Simulation summary

GFN1-xTB (tight binding) gives Ti3NiS6 (R-3) (+1.6% biaxial strain in the (0001) plane) (remark: doubtful: it relaxed to a cell whose proportions differ from the given one's by over 8%) a V/N of 17.4 Å³/atom. In experiments on unstrained Ti3NiS6 (R-3), the volume is 16.95 Å³/atom (diffraction).

DFT-HSE06 predicts that Cu2ZnGeS2Te2 (C2) has a calculated minimum direct energy gap of 1.094 eV.

DFT (LDA) gives scandium monoantimonide (P6$_{3}$/mmc) (wurtzite starting geometry) a V/N of 29.3 Å³/atom. As measured, ScSb (Fm-3m) has a volume of 25.14 Å³/atom (diffraction).

DFT-HSE06 gives Ca$_{4}$Ti$_{3}$O$_{10}$ (calcium titanium oxide) (I4/mmm) (at p = 20 GPa) a change in cell volume of -8.920 %.

MACE-MPA-0 (machine-learned potential) predicts that intermetallic Nb$_{3}$MoRu$_{2}$ (P4/mmm) has a K$_{0}$ of 227 GPa.

DFT-PBEsol gives WTi$_{2}$IrO$_{8}$ (tungsten titanium iridium oxide) (Cmm2) (-1.5% uniaxial strain parallel to [001]) an average DOS within approximately ±0.4 eV of the Fermi level of 0.174 states/eV per atom, a total energy per atom referenced to zero strain of 2.113 meV per atom and a uniaxial stress σ (positive in tension) of -3.985 GPa.

r2SCAN+D3(BJ) predicts that bismuth(III) bromide (P2$_{1}$/c) (+1% uniaxial strain parallel to [010]) has a total energy per atom referenced to zero strain of 0.179 meV per atom and a uniaxial stress σ (positive in tension) of 0.184 GPa.

DFT-r2SCAN gives Ca$_{2}$F$_{8}$Ge (C2/m) a ΔH$_{f}$ of -3.55 eV per atom.

DFT-r2SCAN gives Hf2RhPd3 (P4mm) a V/N of 16.6 Å³/atom.

M05 gives La2Zr2O7 (Fd-3m) a calculated minimum direct energy gap of 6.830 eV.

rev-vdW-DF2 gives intermetallic Hf$_{6}$PtAl$_{2}$ (P$\bar{6}$2m) an average DOS within approximately ±0.2 eV of the Fermi level of 0.885 states/eV per atom.

DFT-r2SCAN gives W5Sb4 (I4/m) a V/N of 21.5 Å³/atom.

PET-OMat-S (machine-learned potential) gives Nb$_{3}$B$_{4}$ (niobium boride) (Immm) (+3.6% uniaxial strain parallel to [100]) a V/N of 10.8 Å³/atom. In the lab, unstrained Nb3B4 (Immm) shows a volume of 10.97 Å³/atom (diffraction).

DFT-PBEsol predicts that Ag5Sn2 (P4/mmm) has a lowest zone-center optical phonon frequency (negative if imaginary) of 67.24 cm^-1.

MACE-MPA-0 (machine-learned potential) gives ordered Zn$_{0.2}$Hg$_{0.8}$Se$_{0.4}$Te$_{0.6}$ (I$\bar{4}$m2) (+1% (001) biaxial strain, out-of-plane dimension fixed) a total energy per atom referenced to zero strain of 1.692 meV per atom and an average in-plane stress (σ$_{xx}$ + σ$_{yy}$)/2 (tensile > 0) of 0.803 GPa.

PBEsol+DMFT predicts that intermetallic VCu$_{8}$ (I4/mmm) (remark: not the ground state) has a largest persistent d-electron local moment in the paramagnet of 2.767 Bohr magnetons and a maximum equal-time d-shell moment of 3.108 Bohr magnetons.

DFT (LDA) predicts that Co$_{2}$HfZr$_{2}$S$_{8}$ (cobalt hafnium zirconium sulfide) (C2/m) (fixed Mn$_{2}$HfZr$_{2}$S$_{8}$ cell) has a magnetic moment of 0.10 μB per atom.

SCAN+rVV10 gives Sc$_{6}$SeTe$_{8}$ (P3m1) ((0001)-plane biaxial strain: +1%) a calculated minimum direct energy gap of 1.300 eV.

DD-r2SCANH gives Ba$_{2}$Na$_{2}$O$_{2}$S$_{4}$U (P$\bar{1}$) a calculated energy band gap of 3.29 eV.

DFT-r2SCAN predicts that ordered Sc$_{3}$Mg$_{0.5}$Zn$_{0.5}$O (Fm$\bar{3}$m) ((110)-plane biaxial strain: +1.6%) has a ρ of 3.690 g/cc, a mean nearest-neighbour (NN) spacing of 2.398 angstrom, a shortest Zn–neighbor distance in the first coordination shell of 3.099 angstrom, a longest center-to-vertex distance in the Zn coordination polyhedron of 3.170 angstrom and a strain component in the direction normal to (110) of -0.694 %.

r2SCAN+D3(BJ) gives Ag$_{3}$TlGa$_{2}$Se$_{6}$ (silver thallium gallium selenide) (I$\bar{4}$) (remark: doubtful: it includes the strain energy of another functional's geometry) a ΔH$_{f}$ of -0.42 eV per atom.

MACE-MPA-0 (machine-learned potential) predicts that Ag$_{2}$MnO$_{2}$Se$_{2}$Sr$_{2}$ (I4/mmm) has a V/N of 19.5 Å³/atom.

mTASK gives ordered Mg$_{0.5}$Zn$_{0.5}$GaAlO$_{4}$ (Imm2) a strong-absorption onset (α = 10 μm⁻¹) of 6.629 eV, a spectral reflectance at 589 nm of 6.257 %, an optical constant n at 589 nm of 1.667, an optical extinction coefficient at a wavelength of 589 nm of 0.000, an optical constant n at 193 nm of 1.876 and an optical extinction coefficient at a wavelength of 193 nm of 0.128.

DFT-PBEsol gives BeGe$_{2}$HgP$_{4}$ (C2) a V/N of 19.6 Å³/atom.

DD-RSH-CAM predicts that C$_{2}$H$_{2}$N$_{4}$O$_{12}$ (P2$_{1}$/c) ((010)-plane biaxial strain: -2.4%) has a calculated energy band gap of 9.28 eV.

DFT-HSE06 gives disodium selenide (Pn$\bar{3}$m) a CBM effective mass of 0.33 m₀.

DFT-PBEsol predicts that intermetallic SmFeGa (P4/nmm) (fixed SmFeSi cell) has a mean nearest-neighbour (NN) spacing of 2.592 angstrom and an average distance from the Ga site to its 4 nearest neighbors of 2.386 angstrom.

DFT-HSE06 predicts that ZnNi$_{3}$S$_{4}$ (zinc nickel sulfide) (P$\bar{4}$3m) has an average DOS within approximately ±0.2 eV of the Fermi level of 0.372 states/eV per atom.

PBEsol+SOC predicts that intermetallic PuIn$_{2}$ (Cmmm) ((100)-plane biaxial strain: +1.5%) (remark: not the ground state) has an average DOS within approximately ±0.4 eV of the Fermi level of 1.958 states/eV per atom, a maximum spin magnetic moment on a single atom of 4.770 Bohr magnetons and a maximum absolute local orbital moment of 2.377 Bohr magnetons.

PET-OMat-S (machine-learned potential) gives intermetallic GdGa$_{2}$ (P6/mmm) (+3% uniaxial strain parallel to [1$\bar{1}$00]) a V/N of 21.9 Å³/atom. In the lab, unstrained GdGa2 (P6/mmm) shows a volume of 21.30 Å³/atom (diffraction).

PET-OMat-S (machine-learned potential) gives ordered Hf$_{0.5}$Zr$_{0.25}$Ti$_{0.25}$N (Pmmm) a lowest zone-center optical phonon frequency (negative if imaginary) of 107.3 cm^-1.

DFT-PBEsol gives Ga2PtNiN (#123) (at 10 gigapascals) a K$_{0}$ of 214 GPa.